Calculated properties

r2SCAN meta-GGA gives Sc4BAs2 (I4/mmm) a volume per atom of 19.7 Å³/atom.
GW (G0W0 from r²SCAN) predicts that H4Pb2CuO4Br2 (P4mm, No. 99) has a computed band gap of 3.13 eV.
DFT-LDA gives SrWNiAs2 (I-4m2) a density of states N(E) averaged over approximately EF ± 0.2 eV of 0.754 states/eV per atom.
WC predicts that PdPb (Cmcm, No. 63) has a density of states N(E) averaged over approximately EF ± 0.2 eV of 0.517 states/eV per atom and an average Fermi velocity of 8.050 10⁵ m/s.
r2SCAN meta-GGA gives LuPo (lutetium polonide) (Fm-3m, No. 225) a density of states N(E) averaged over approximately EF ± 0.2 eV of 0.650 states/eV per atom and an average Fermi velocity of 7.124 10⁵ m/s.
HSE06 hybrid DFT gives TaCu4Al3 (P4/mmm) a density of states N(E) averaged over approximately EF ± 0.2 eV of 0.194 states/eV per atom.
vdW-DF2 predicts that C22H18B2 (P2_1/c, No. 14) (at 8 GPa) (remark: doubtful) has a harmonic mean of the directional hole effective masses of 2.162 mₑ.
HSE06+BSE predicts that C8H14O4 (P1, No. 1) (+0.5% biaxial strain in the (010) plane) has an Eb^exc of the direct-exciton ground state of 4.095 eV, an energy of the first bright exciton of 5.886 eV and an index of refraction at 589 nm (excitons included) of 1.647.
In experiments on ZnSiP2 (I-42d), the band gap is 2.07 eV (chalcopyrite, pseudodirect). DFT-LDA gives chalcopyrite zinc silicon phosphide (I-42d, No. 122) a computed band gap of 1.21 eV.
PET-OMat-S (machine-learned potential) predicts that Nb2Mo3Ru3 (Cmmm, No. 65) has a formation energy of 0.00 eV atom⁻¹.
GGA-PBEsol predicts that PbGeSi4N8 (I-4) (+3% shear strain between [100] and [001]) has an electron effective mass of 0.40 mₑ.
rMS-RPBEl gives Cu3AgNb4O12 (P1, No. 1) (at 2.5 GPa) a computed band gap of 0.72 eV.
r²SCAN+rVV10 predicts that CdGeO2 (Cm, No. 8) has a formation energy of -1.27 eV atom⁻¹.
r2SCAN meta-GGA gives BaScB2O6 (R-3, No. 148) (+2% uniaxial strain along [1-100], other dimensions held) an average nearest-neighbour interatomic distance of 1.597 Å and a distance from barium to the furthest atom in its first coordination sphere of 3.455 Å.
Experiment gives unstrained Y2Ru2O7 (cubic pyrochlore, Fd-3m) an ordered moment of 1.36 μB (for Ru, neutron powder diffraction). GGA-PBEsol gives pyrochlore yttrium ruthenate (-3% biaxial strain in the (001) plane) a density of states N(E) averaged over approximately EF ± 0.4 eV of 0.679 states/eV per atom, a spin polarization P close to the Fermi level of -11.51 % and a largest on-site spin moment of 0.258 μ_B.
r²SCAN+rVV10 predicts that W2CoPt2Ni (P4mm, No. 99) (on the lattice of Fe2CoPt2Ni) has a density of states N(E) averaged over approximately EF ± 0.2 eV of 0.644 states/eV per atom, a spin polarization P close to the Fermi level of -13.35 % and a largest on-site spin moment of 1.941 μ_B.